Computed values

compound  symmetry  system  measured  method  remark  result
Ba2CdF6  P-3m1  -  -  HSE06  -  calculated minimum direct energy gap 7.168 eV
Sc2O2Se  P-3m1  -1% uniaxial strain along [0001]  -  HSE06  -  calculated minimum direct energy gap 3.006 eV; strain energy 0.949 meV per atom; stress along the uniaxial loading direction (positive for tension) -1.994 GPa
Cs3Au2I  Immm  -3% uniaxial strain along [001]  -  MN12-SX  -  calculated minimum direct energy gap 2.864 eV
orthorhombic tridymite (silicon(IV) oxide)  C222_1  at 3 GPa  SiO2 (P42/mnm) at ambient pressure: optical gap 8.75 eV (single crystal, 290 K, optical absorption threshold)  r2SCAN-L  -  calculated minimum direct energy gap 6.144 eV
L21 TaFe2Al  -  +2.4% biaxial strain in the (110) plane, other dimensions held  -  HSE12s  -  calculated minimum direct energy gap 1.672 eV
PbGe2S2Se  Cmc2_1  -  -  HSE06  -  calculated minimum direct energy gap 1.720 eV
RbPtO6I  P312  -  -  WC  -  calculated minimum direct energy gap 1.418 eV
Ca4SnN4  P-1  -  -  HSE06  -  calculated minimum direct energy gap 2.206 eV
LiHfNO  P-6m2  -  -  DD-RSH-CAM  -  calculated minimum direct energy gap 3.768 eV
Rb4HCl2Br  P2/m  -0.5% uniaxial strain along [100]  -  HSE06  -  calculated minimum direct energy gap 4.682 eV; strain energy 0.045 meV per atom; stress along the uniaxial loading direction (positive for tension) -0.079 GPa
MgSc2SiO6  R-3  -  -  vdW-DF-cx  -  calculated minimum direct energy gap 4.762 eV
CdPb3S3Se  R3m  -  -  optB86b-vdW  -  calculated minimum direct energy gap 0.632 eV
SrAuH3  R3m  on the lattice of BaAuH3  -  r2SCAN+rVV10  -  calculated minimum direct energy gap 2.790 eV
ordered Sn0.125Ge0.625Si0.25  Cmm2  -  -  LDA  doubtful: the gap is so narrow that the bands may be crossed or inverted  calculated minimum direct energy gap 0.139 eV
ordered Hg0.2Zn0.8S0.2Se0.8  R3m  +1% biaxial strain in the (10-10) plane  -  HSE06  -  calculated minimum direct energy gap 1.090 eV; strain energy 1.568 meV per atom; half-trace of the in-plane stress tensor (compression negative) 1.053 GPa
lanthanum sulfofluoride  P-6m2  -  LaSF (P4/nmm): band gap 2.71 eV (powder, diffuse reflectance)  B3PW91  -  calculated minimum direct energy gap 2.968 eV
ordered Mg0.625Cd0.125Zn0.25O  P4/mmm  at 10 GPa  -  evGW@r2SCAN  -  calculated minimum direct energy gap 5.959 eV
Cd3BeSeTe3  Pmm2  -  -  HSE06  -  calculated minimum direct energy gap 1.764 eV
Ag3Cl2At  Imm2  -  -  HSE06  -  calculated minimum direct energy gap 1.989 eV
ordered Si0.5Ge0.5  Imm2  -  -  PBEsol  -  calculated minimum direct energy gap 1.011 eV
Li2CdGeS2Se2  C2  -  -  MS2  -  calculated minimum direct energy gap 2.281 eV
3R-tungsten(IV) sulfide  -  -2.4% biaxial strain in the (0001) plane  unstrained WS2 (3R, R3m): smallest direct gap 2.06 eV (77 K, A exciton transition energy, exciton binding not added)  GFN1-xTB (tight binding)  doubtful: it relaxed to a cell whose proportions differ from the given one's by over 8%  calculated minimum direct energy gap 2.397 eV
BeCd4Se5  I-4  -  -  DD-r2SCANH  -  calculated minimum direct energy gap 2.331 eV
SnSb4Te7  P-3m1  -  -  HSE06  -  calculated minimum direct energy gap 0.405 eV